IrAlO₄ (I4₁md) (under 7.5 GPa) was studied in r2SCAN, where its a-axis lattice constant equals 6.208 angstrom, its c lattice constant equals 5.936 angstrom, its volumetric mass density equals 8.223 g/cm³, its mean nearest-neighbour distance equals 1.874 angstrom, its minimum distance from Ir to its nearest neighbors equals 1.903 angstrom and its d_max from Ir to its first coordination shell equals 1.965 angstrom.

Within SevenNet-l3i5 (machine-learned potential), ordered CdS₀.₆Se₀.₂Te₀.₂ (R3m) is found to have a lowest zone-centre optic mode frequency (negative when imaginary) of 34.07 cm^-1.

Ta₂VO₆ (P4₂/mnm) was studied in MACE-MPA-0 (machine-learned potential) (remark: not the ground state), where its volume equals 12.0 Å3/atom. In experiments on it, the volume is 11.05 Å³/atom (diffraction).

Within r2SCAN, Fe2Pt7 (Fmmm) is found to have an E_f of -0.26 eV per atom.

Sn2Ge2SeTe3 (Cm) (+1.5% shear strain between [010] and [001]) was studied in HSE06@PBE, where its calculated band gap equals 0.64 eV.

Ta2Ir5RuC4 (I4/mmm) was studied in r2SCAN, where its volumetric mass density equals 17.35 g/cm³, its mean nearest-neighbour distance equals 2.383 angstrom, its a-axis lattice constant equals 3.842 angstrom, its c lattice constant equals 19.09 angstrom and its mean bond length between the C site and its 13 nearest neighbours equals 2.490 angstrom.

RuCo₅ (P-62m) was studied in r2SCAN+rVV10 (remark: doubtful), where its E_f equals 0.10 eV per atom.

MnPdPtO₆ (P-31c) ((0001)-layered antiferromagnetic order) was studied in PBEsol+SOC, where its largest local magnetic moment (spin contribution) equals 2.746 Bohr magnetons and its max. abs. orbital moment on a single atom equals 0.021 Bohr magnetons.

TaW4 (I4/m) was studied in r2SCAN+D3(BJ)-ATM+SOC, where its density of states within about 0.2 eV of the Fermi energy equals 0.341 states/eV per atom.

Zr₃Se₂ (I4/mmm) was studied in HSE06+D3(BJ), where its E_f equals -1.30 eV per atom.

Within HSE06, Rb2Ag2HfTe4 (C2/m) (+2% biaxial strain in the (001) plane, other dimensions held) is found to have a calculated minimum direct energy gap of 0.595 eV.

KAgC₂ (P4₂/mmc) was studied in PBEsol, where its median energy of optical transitions equals 4.922 eV.

ordered ReSe₁.₂₅Te₀.₇₅ (P3m1) was studied in vdW-DF2 (remark: doubtful: it includes the strain energy of another functional's geometry), where its E_f equals 0.32 eV per atom.

Rb₂CaMgSb₂ (P-4m2) (-1% [001] uniaxial strain) was studied in GW (G0W0 from PBEsol), where its calculated minimum direct energy gap equals 1.894 eV.

In₇BiO₁₂ (P1) (in the BiSb₇O₁₂ lattice) was studied in rev-vdW-DF2, where its calculated band gap equals 0.67 eV.

Within HSE06, MnPt₄CoNi₃ (Imm2) (+2% (001) biaxial strain) is found to have a density of states within about 0.2 eV of the Fermi energy of 0.410 states/eV per atom, a spin polarisation of the electronic states near the Fermi level of -18.02 % and a largest local magnetic moment (spin contribution) of 4.167 Bohr magnetons.

ordered Mg₀.₈Zn₀.₂S (R-3m) was studied in PBEsol, where its elastic stiffness constant C13 equals 46.02 GPa, its elastic stiffness constant C33 equals 155.9 GPa, its elastic stiffness constant C44 equals 50.44 GPa, its median energy of optical transitions equals 6.145 eV, its Hill-averaged Poisson ratio equals 0.241 and its longitudinal acoustic velocity (polycrystalline average) equals 6.946 km s⁻¹.

Within rVV10, IrC₄N₂H₄Br₂ (Cmmm) is found to have an E_f of -0.14 eV per atom.

IrNiCuAl (P4mm) was studied in PBEsol, where its volumetric mass density equals 11.54 g/cm³, its mean nearest-neighbour distance equals 2.482 angstrom, its a-axis lattice constant equals 2.920 angstrom and its mean bond length between the Ir site and its 14 nearest neighbours equals 2.715 angstrom.

9R-barium germanate (R-3m) was studied in SevenNet-0 (machine-learned potential) (remark: without LO-TO splitting), where its highest-frequency Γ mode without LO–TO splitting equals 642 cm^-1.

Within r2SCAN, ordered GeS₀.₄Se₀.₂Te₀.₄ (C2/m) is found to have a volumetric mass density of 5.518 g/cm³, a mean nearest-neighbour distance of 2.746 angstrom, an a-axis lattice constant of 13.32 angstrom, a b of 4.017 angstrom, a c lattice constant of 9.811 angstrom and an interaxial angle β in the conventional cell of 119.2 deg.

ZrMo₂Se₂Te₄ (P3m1) was studied in SCAN, where its calculated band gap equals 0.00 eV.

Within PET-OMAD-S+D3(BJ) (machine-learned potential), ordered GaTe₀.₂₅Se₀.₇₅ (P6₃mc) is found to have a volume of 24.1 Å3/atom.

Within HSE06, K2Se5 (C2/m) is found to have a calculated minimum direct energy gap of 1.734 eV.

Within LDA+SOC, Mn₂CuCoSe₄ (P-42m) (remark: doubtful) is found to have a density of states within about 0.2 eV of the Fermi energy of 0.853 states/eV per atom, a largest local magnetic moment (spin contribution) of 3.316 Bohr magnetons and a max. abs. orbital moment on a single atom of 0.119 Bohr magnetons.

Within r2SCAN, ordered GaP₀.₄As₀.₂Sb₀.₄ (I-4m2) is found to have a B_0 of 68 GPa.

Ca₃Fe₂O₅F₂ (I4/mmm) was studied in MACE-MPA-0 (machine-learned potential), where its elastic stiffness constant C44 equals 4.83 GPa and its Hill-averaged Poisson ratio equals 0.417.

Mg₃Ga₂O₆ (R3m) was studied in PBEsol, where its E_f equals -2.35 eV per atom.

K₂Sc₂Bi₂S (I4/mmm) was studied in r2SCAN+rVV10, where its density of states within about 0.2 eV of the Fermi energy equals 0.179 states/eV per atom.

Pb3Be3S2Se4 (Cm) (+1.5% uniaxial strain along [010]) was studied in HSE06 (remark: doubtful: the k-mesh, or the interpolation on it, may be too coarse), where its reflectance (589 nm) equals 26.71 %, its real refractive index (589 nm) equals 3.131 and its extinction coefficient κ (λ = 589 nm) equals 0.155.

Within MACE-MPA-0 (machine-learned potential), WIrCoCu (F-43m) is found to have a lowest zone-centre optic mode frequency (negative when imaginary) of 132.0 cm^-1.

Within HISS, CoPtNi2Ag4 (I4mm) (remark: doubtful) is found to have a volume of 15.5 Å3/atom.